Computed values

Compound & Symmetry & System & Method & Result & observed \\
\hline
bcc elemental tin & - & - & rev-vdW-DF2 & V/N 27.2 Å3/atom & Sn (I41/amd): volume = 27.06 Å³/atom (298 K, diffraction) \\
BeMnAsCl & Cm & on the lattice of BeMnPCl & rev-vdW-DF2 & highest spin magnetic moment among all atomic sites 4.212 μ_B & - \\
Al3P2As & P3m1 & -0.5% uniaxial strain along [0001] & GGA-PBE & theoretical Eg (direct) 1.748 eV & - \\
wurtzite zinc monosulfide & - & -1% uniaxial strain along [11-20] & HSE06@PBE & theoretical Eg 3.43 eV & unstrained ZnS (2H, P63mc): band gap = 3.91 eV (2 K, gap at Gamma) \\